Computed values

Crystal & Symmetry & Case & Theory & Remark & Result & experimental value \\
\hline
NbSiSe & P4/nmm & - & rev-vdW-DF2 & - & mean atomic volume 18.3 A^3/atom & - \\
CdSiP2 & I-42d & -1.6% uniaxial strain along [110] & evGW0@PBEsol & - & calculated band gap E_g 1.96 eV & unstrained CdSiP2 (I-42d): band gap 2.2 eV \\
Ba2P2O5 & P4/mmm & on the lattice of Ba2V2O5 & HSE06 & - & calculated band gap E_g 0.00 eV & - \\
F6InTl & R-3, rhombohedral & same cell size and shape as BiInF6 & PBEsol & - & modulus of rigidity (Hill average) 17.05 GPa; E_VRH 34.55 GPa; C11 30.00 GPa; C12 -11.46 GPa; C13 11.55 GPa & - \\
OSc6 & P-31m, trigonal & under biaxial strain of -2.4% in the (0001) plane & r2SCAN & - & length of lattice vector a 5.575 angstrom; unit-cell parameter c 5.295 angstrom; crystal density 3.329 g cm⁻³; ⟨d_NN⟩ 2.230 angstrom; shortest O–neighbor distance in the first coordination shell 2.230 angstrom; d_max from O to its first coordination shell 2.230 angstrom & - \\
ordered CdS0.25Te0.75 & R3m, rhombohedral & same cell size and shape as Hg4STe3 & HSE06 & - & calculated minimum vertical band gap 1.080 eV & - \\
BaCuP2Sr & Cmc2_1, orthorhombic & (001)-plane biaxial strain: +2%, cell clamped out of plane & HSE06 & - & calculated band gap E_g 0.00 eV & - \\
HfMoN3W & Imm2, orthorhombic & - & HSEsol & - & calculated band gap E_g 0.00 eV & - \\
Co4Ir3 & Immm, orthorhombic & under 9 GPa pressure & PBEsol & - & length of lattice vector a 2.585 angstrom; cell length b 3.507 angstrom; unit-cell parameter c 17.86 angstrom; crystal density 16.67 g cm⁻³; ⟨d_NN⟩ 2.502 angstrom; shortest Co–neighbor distance in the first coordination shell 2.481 angstrom & - \\
Ge4Ti3Zr2 & P2_1/c, monoclinic & under 4 GPa pressure & PBEsol & - & mean atomic volume 16.2 A^3/atom & - \\
CoFe2NiTi & P4mm, tetragonal & - & PET-OMat-S (machine-learned potential) & - & bulk modulus B_0 147 GPa & - \\
YSb2O4Cl & P4/mmm & - & r2SCAN & - & mean atomic volume 15.6 A^3/atom & - \\
NbPtS3Se & P3m1, trigonal & - & HSE06 & - & calculated band gap E_g 0.00 eV & - \\
KNaZnCdSbAs & P3m1 & - & r2SCAN & - & strong-absorption edge at α = 10 × 10⁴ cm⁻¹ 1.953 eV; reflectivity at 589 nm 33.69 %; refractive index at 589 nm 3.685; extinction coefficient at 589 nm 0.527; refractive index at 193 nm 1.225; extinction coefficient at 193 nm 1.456 & - \\
Cl2CrF4La & I4/mmm, tetragonal & AFM, alternating (001) planes & HSE06 & doubtful: it includes the strain energy of another functional's geometry & energy referenced to the state obtained from a ferromagnetic (FM) initial guess -1.23 meV per Cr atom & - \\
CS2 & P42/mnm & at 6 GPa & HSE06+D3 & without LO-TO splitting & maximum zone-center phonon frequency (no LO-TO splitting) 1556 cm^-1 & CS2 (Cmce) at ambient pressure: highest zone-centre phonon 1530 cm⁻¹ (ATR infrared) \\